Computed values

We ran PBE0 on Cs2MgCl4 (I4/mmm) and found that its calculated smallest direct gap is 7.10 eV, its density is 3.23 g/cm³ and its ΔE vs. competing phases is 4 meV/atom.
When ordered Mg0.75Hg0.25Te (P-43m) is calculated with HSE06, the calculated smallest direct gap is 1.99 eV.
We ran HSE06 on silver sulfide (Cmcm) and found that its calculated smallest direct gap is 2.11 eV. When Ag2S (P21/c) is measured, the band gap is 1.14 eV.
We ran HSE06 on thallium calcium chloride (Cmcm) and found that its calculated smallest direct gap is 5.30 eV.
When TlAg23S8F8 (P1) is calculated with HSE06, the calculated smallest direct gap is 1.60 eV.
When RaZn2O3 (Immm) is calculated with HSE06, the calculated smallest direct gap is 3.42 eV.
We ran HSE06 on ordered Cd0.25Zn0.75S (I-42m) and found that its calculated smallest direct gap is 2.94 eV and its bandgap calculated with spin–orbit coupling (SOC) is 2.92 eV. In experiments on Cd0.25Zn0.75S (alloy, P63mc), the band gap is 3.2 eV (film, optical absorption).
When Ba3Mo2O9 (R-3c) is calculated with HSE06, the calculated smallest direct gap is 4.40 eV, the bandgap calculated with spin–orbit coupling (SOC) is 4.35 eV, the density is 5.98 g/cm³ and the ΔE vs. competing phases is 23 meV/atom.